Simulation summary

We ran optB88-vdW on ZnRuAs2 in R3m and found that its N(E) within ~0.2 eV of EF is 0.772 states/eV per atom and its Fermi velocity averaged over the Fermi surface is 3.575 10⁵ m/s. When In2GaAlO6 in P-6m2 is calculated with RPBE+D3, the reciprocal of the direction-averaged inverse hole effective mass is 2.041 m0. We ran SevenNet-0 (machine-learned potential) on ordered Sc0.75In0.25N in Cmmm (ε = +2% along [001], all other strain components zero) and found that its E_strained − E_unstrained is 4.818 meV/atom and its uniaxial tensile stress (negative in compression) is 6.466 GPa. When HfWCAl in R3m is calculated with MACE-MPA-0 (machine-learned potential), the bulk modulus is 184 GPa. We ran r2SCAN on CuIn5Se8 in F-43m and found that its density ρ is 5.898 g/cm3, its average nearest-neighbour interatomic distance is 2.596 Å, its lattice constant a is 11.27 Å and its average distance from the In site to its first coordination shell is 2.741 Å. We ran GFN1-xTB (tight binding) on WMo3S3Se5 in P3m1 (-3% biaxial strain in the (0001) plane) (remark: doubtful: it relaxed to a cell whose proportions differ from the given one's by over 8%) and found that its cell volume per atom is 17.8 A^3/atom. We ran PBE on a sheet of VSnS2Se2 (+1.5% uniaxial strain in its plane, at right angles to a shortest lattice vector) and found that its electron work function is 5.68 eV. We ran PBEsol on Mg6WSO12 in R-3 and found that its single-crystal elastic constant C33 is 248.9 GPa, its single-crystal elastic constant C44 is 84.06 GPa, its VRH Poisson's ratio is 0.275, its polycrystalline longitudinal sound velocity is 7.508 km/s, its aggregate shear-wave velocity VS is 4.181 km/s and its Debye temperature (elastic) is 640.3 K. When ordered In0.5Al0.5Sb in P3m1 ((0001) plane strained biaxially by -1.2%) is calculated with HSE06, the calculated minimum direct band gap is 0.786 eV. When cubic double perovskite ScPb2TaO6 is calculated with r2SCAN+rVV10 (remark: doubtful: it includes the strain energy of another functional's geometry), the E_form is -2.66 eV/atom. When Ta3SbO10 in Pmm2 is calculated with PBE, the density ρ is 7.655 g/cm3, the average nearest-neighbour interatomic distance is 1.940 Å, the lattice constant a is 3.837 Å, the unit cell dimension b is 7.463 Å, the lattice parameter c is 6.245 Å and the ⟨d⟩ from the Sb site to its 5 NNs is 1.964 Å. We ran HSEsol on orthorhombic BaTiO3 ((010) plane strained biaxially by -3%) and found that its calculated minimum direct band gap is 4.115 eV. Measurements on unstrained BaTiO3 (tetragonal, P4mm) find a smallest direct gap of 3.13 eV (single crystal, 298 K, from k^2 extrapolation, optical absorption edge). When Cu2GaAlO4 in P-3m1 is calculated with MACE-MPA-0+D3(BJ) (machine-learned potential), the minimum optical phonon frequency ω_min at the Γ point (imaginary modes negative) is 60.37 cm⁻¹. When pre-perovskite PbTiO3 in I4/m (uniaxial strain ∥ [001]: +2%) is calculated with PET-MAD-S 1.6 (machine-learned potential), the cell volume per atom is 14.7 A^3/atom. When unstrained PbTiO3 (I4/m) is measured, the volume is 14.65 Å³/atom (293 K, diffraction). We ran PBE+D3(BJ) on AgAlO2 in Pna2_1 (at 8 gigapascals) and found that its cell volume per atom is 12.0 A^3/atom. Experiment gives AgAlO2 (Pna21) at ambient pressure a volume of 12.73 Å³/atom (diffraction). We ran PBEsol on Hf4CrN5 in I4/m ((001) plane strained biaxially by -1%) and found that its lattice constant a is 6.916 Å, its lattice parameter c is 4.476 Å, its density ρ is 12.97 g/cm3, its average nearest-neighbour interatomic distance is 2.157 Å, its shortest Hf–neighbor distance in the first coordination shell is 2.152 Å and its longest Hf–neighbour distance in the first coordination sphere is 2.252 Å.